We ran r2SCAN on monoclinic Fe2Nb9Ru (C2/m) (+2% equibiaxial strain in (001)) (remark: without LO-TO splitting) and found that its maximum zone-center phonon frequency (no LO-TO splitting) is 262 cm⁻¹. We ran PBEsol on orthorhombic LuN2OTa (Pmc21) (remark: without LO-TO splitting) and found that its maximum zone-center phonon frequency (no LO-TO splitting) is 915 cm⁻¹. We ran PET-OMat-S (machine-learned potential) on trigonal Sc3SeTe2 (P-3m1) (remark: without LO-TO splitting) and found that its maximum zone-center phonon frequency (no LO-TO splitting) is 228 cm⁻¹. We ran PBEsol on orthorhombic Ba3Hf4O12Sr (Amm2) (remark: without LO-TO splitting) and found that its maximum zone-center phonon frequency (no LO-TO splitting) is 807 cm⁻¹. When hexagonal HfTe2 (P63mc) (+2% biaxial strain in (0001), no Poisson relaxation) is calculated with optB88-vdW (remark: without LO-TO splitting), the maximum zone-center phonon frequency (no LO-TO splitting) is 169 cm⁻¹. When trigonal HfS4Se2V2 (P-3m1) (constrained to the TiV2S4Se2 lattice) is calculated with r2SCAN+rVV10 (remark: without LO-TO splitting), the maximum zone-center phonon frequency (no LO-TO splitting) is 378 cm⁻¹. We ran HSE06 on tetragonal HgTi4Zn3 (I4/mmm) (remark: without LO-TO splitting) and found that its maximum zone-center phonon frequency (no LO-TO splitting) is 264 cm⁻¹. We ran HSE06 on tetragonal CrV7 (I4/mmm) (+1.5% equibiaxial strain in (001)) (remark: without LO-TO splitting) and found that its maximum zone-center phonon frequency (no LO-TO splitting) is 291 cm⁻¹. We ran PET-OMat-S (machine-learned potential) on cubic BaMgNa2 (Fm-3m) (remark: without LO-TO splitting) and found that its maximum zone-center phonon frequency (no LO-TO splitting) is 133 cm⁻¹. When CrB-type ScSi (uniaxially strained by -1% along [010]) is calculated with LDA (remark: without LO-TO splitting), the maximum zone-center phonon frequency (no LO-TO splitting) is 403 cm⁻¹. When rhombohedral S6Sn2Zr (R-3) (constrained to the ZrSn2Se6 lattice) is calculated with LDA (remark: without LO-TO splitting), the maximum zone-center phonon frequency (no LO-TO splitting) is 287 cm⁻¹. We ran r2SCAN on tetragonal Ba3CaSe4 (P4/mmm) (remark: without LO-TO splitting) and found that its maximum zone-center phonon frequency (no LO-TO splitting) is 191 cm⁻¹. When WTi2Pt (P4/mmm) is calculated with EAM (force field) (remark: without LO-TO splitting), the maximum zone-center phonon frequency (no LO-TO splitting) is 271 cm⁻¹. We ran PET-OMAD-S (machine-learned potential) on orthorhombic AuGa2InLa (Imm2) (remark: without LO-TO splitting) and found that its maximum zone-center phonon frequency (no LO-TO splitting) is 223 cm⁻¹. We ran MACE-MPA-0 (machine-learned potential) on rhombohedral NaPTe2Zr2 (R-3m) (remark: without LO-TO splitting) and found that its maximum zone-center phonon frequency (no LO-TO splitting) is 330 cm⁻¹. When rhombohedral Cr3N2 (R-3m) is calculated with PET-OMat-S (machine-learned potential) (remark: without LO-TO splitting), the maximum zone-center phonon frequency (no LO-TO splitting) is 536 cm⁻¹. When hexagonal BaBrHO (P63mc) (constrained to the SrHOBr lattice) is calculated with r2SCAN (remark: without LO-TO splitting), the maximum zone-center phonon frequency (no LO-TO splitting) is 3773 cm⁻¹. When tetragonal AlIn4Sb5 (I-4m2) is calculated with r2SCAN (remark: without LO-TO splitting), the maximum zone-center phonon frequency (no LO-TO splitting) is 306 cm⁻¹. When trigonal Mg3S5SeZn3 (P3m1) is calculated with r2SCAN (remark: without LO-TO splitting), the maximum zone-center phonon frequency (no LO-TO splitting) is 407 cm⁻¹. When trigonal Cl6PbRb2 (P-3m1) (constrained to the Cs2PbCl6 lattice) is calculated with r2SCAN (remark: without LO-TO splitting), the maximum zone-center phonon frequency (no LO-TO splitting) is 265 cm⁻¹. We ran r2SCAN on Ta3Rh5 (Cmmm) (remark: without LO-TO splitting) and found that its maximum zone-center phonon frequency (no LO-TO splitting) is 214 cm⁻¹. When cubic perovskite FeLaO3 is calculated with r2SCAN (remark: without LO-TO splitting), the maximum zone-center phonon frequency (no LO-TO splitting) is 624 cm⁻¹. In experiments on FeLaO3 (Pnma), the highest zone-centre phonon is 642 cm⁻¹ (at 80 K, by Raman scattering, on a powder). We ran r2SCAN on monoclinic AsAu2Cs3KP (Pm) (+2% biaxial strain in (001), no Poisson relaxation) (remark: without LO-TO splitting) and found that its maximum zone-center phonon frequency (no LO-TO splitting) is 283 cm⁻¹. When IrAgIn2 (Pmmm) is calculated with PET-MAD-S 1.6 (machine-learned potential) (remark: doubtful: it relaxed to a cell whose proportions differ from the given one's by over 8%; without LO-TO splitting), the maximum zone-center phonon frequency (no LO-TO splitting) is 175 cm⁻¹.